First-principles data

## V3Nb3Si2 (R32)
MACE-MPA-0 (machine-learned potential) results
average volume per atom: 15 Å³ per atom

## Sc2InN3 (P-3m1)
PBE results
average volume per atom: 12 Å³ per atom

## Ge3Si (#166), +1% biaxial strain in the (0001) plane
r²SCAN results
average volume per atom: 23 Å³ per atom

## Zr4Al2CN (#164)
PET-OMat-S (machine-learned potential) results
average volume per atom: 17 Å³ per atom

## B1 lead sulfide, -0.75% uniaxial strain along [001]
PBEsol results
average volume per atom: 26 Å³ per atom
expt.: unstrained PbS (Fm-3m): volume = 26.06 Å³/atom (250 K, diffraction)

## 3C-SiC (F-43m), +1% biaxial strain in the (001) plane
PBEsol+D3 results
average volume per atom: 11 Å³ per atom
expt.: unstrained SiC (F-43m): volume = 10.35 Å³/atom (diffraction)

## Ca3VS4 (Pm-3m)
PBEsol results
average volume per atom: 20 Å³ per atom

## Sc7AlN8 (#12), -1.2% uniaxial strain along [100]
PBEsol results
average volume per atom: 11 Å³ per atom

## SnSiO4 (Cmmm), -1% uniaxial strain along [001]
rigid-ion Morse (force field) results
average volume per atom: 10 Å³ per atom

## RbLiTa2O6 (#225), at 2.5 GPa
PET-OMat-S (machine-learned potential) results
average volume per atom: 13 Å³ per atom

## w-BN (P63mc), +0.5% biaxial strain in the (10-10) plane
GFN1-xTB (tight binding) results
average volume per atom: 6 Å³ per atom
expt.: unstrained BN (F-43m): volume = 5.91 Å³/atom (diffraction)

## MnFe2Co2 (#69)
MACE-MPA-0 (machine-learned potential) results
remark: doubtful: it relaxed to a cell whose proportions differ from the given one's by over 8%
average volume per atom: 11 Å³ per atom

## H2YGaO4 (#6), -3% biaxial strain in the (001) plane
PET-MAD-S 1.6 (machine-learned potential) results
average volume per atom: 9 Å³ per atom

## MgZn2O3 (#12), +0.8% uniaxial strain along [100]
PBEsol results
average volume per atom: 10 Å³ per atom

## LuSi2NbO8 (#119), +1.5% biaxial strain in the (001) plane
LDA results
average volume per atom: 11 Å³ per atom

## Tl2InI3 (#65), at 3 GPa
PBEsol results
average volume per atom: 32 Å³ per atom

## LiPSe2 (#12)
r²SCAN results
average volume per atom: 22 Å³ per atom

## NiLi (#221)
PBEsol results
average volume per atom: 11 Å³ per atom

## InBN2 (#39)
rev-vdW-DF2 results
average volume per atom: 11 Å³ per atom

## GdYO2 (R3m), +1% biaxial strain in the (0001) plane
PBE results
average volume per atom: 19 Å³ per atom

## Hf6AlSiC4 (#187)
PBE results
average volume per atom: 15 Å³ per atom

## Na3ScF2Cl4 (I4/mmm)
PET-MAD-S 1.6 (machine-learned potential) results
average volume per atom: 30 Å³ per atom

## Co5Ag2Cu (#156)
EAM (force field) results
average volume per atom: 13 Å³ per atom

## LiBiCr2O6 (#35)
PBE+U results
average volume per atom: 13 Å³ per atom

## LiCa2Mg (Fm-3m), -0.5% biaxial strain in the (001) plane
PET-OMAD-S (machine-learned potential) results
average volume per atom: 30 Å³ per atom

## Cd3Zn2O5 (I4/mmm)
PBEsol results
average volume per atom: 12 Å³ per atom

## CrTiCN (R3m), -2% biaxial strain in the (0001) plane
PBEsol results
remark: not the ground state
average volume per atom: 9 Å³ per atom

## Al2Ga2SiO8 (#12)
PET-OMat-S (machine-learned potential) results
average volume per atom: 10 Å³ per atom

## BaCoMnF7 (#5)
PBE+U results
average volume per atom: 14 Å³ per atom

## Si5Ge2CSn2 (#44), at 6 GPa
PET-MAD-S 1.6 (machine-learned potential) results
average volume per atom: 20 Å³ per atom

## CsRbSnF6 (#156), +2% biaxial strain in the (10-10) plane
PET-MAD-S 1.6 (machine-learned potential) results
average volume per atom: 18 Å³ per atom

## SnWO5 (Pmn21)
RPBE results
average volume per atom: 15 Å³ per atom